Computed values

rhombohedral InGa4P5 (#160), at 0.5 GPa / DFT-PBE / harmonic mean of the directional hole effective masses: 0.224 mₑ
tetragonal Ba2FeTaO6 (barium iron tantalate) (#123) / DFT-PBE (remark: not the ground state) / density of states N(E) averaged over approximately EF ± 0.2 eV: 0.238 states/eV per atom / spin polarisation near the Fermi level: -55.86 % / maximum site-projected spin moment: 3.558 μB
cubic In (indium) (#229) / DFT-r2SCAN / average volume per atom: 26.7 Å³/atom; vs measured: In (I4/mmm): volume = 26.02 Å³/atom (diffraction)
cubic K2TeI6 (potassium hexaiodotellurate) (#225) / DFT-r2SCAN / E_form: -0.99 eV per atom
tetragonal Li2Mg3As2S (#123) / DFT (LDA) / density of states N(E) averaged over approximately EF ± 0.2 eV: 0.187 states/eV per atom
monoclinic B2NAs (#12), -3% biaxial strain in the (001) plane / rVV10 / average volume per atom: 10.7 Å³/atom
LaYTaNbO8 (P2), +1.5% biaxial strain in the (001) plane / HSE06@PBE / calculated bandgap: 5.48 eV
orthorhombic VNbO4 (#65), -2% biaxial strain in the (100) plane / DFT-PBE / unit-cell parameter a: 6.670 Å / b-axis lattice constant: 6.596 Å / unit-cell edge length c: 2.942 Å / crystallographic density Dx: 5.333 g/cm^3 / mean nearest-neighbour distance: 1.968 Å / d_min(V–first shell): 1.951 Å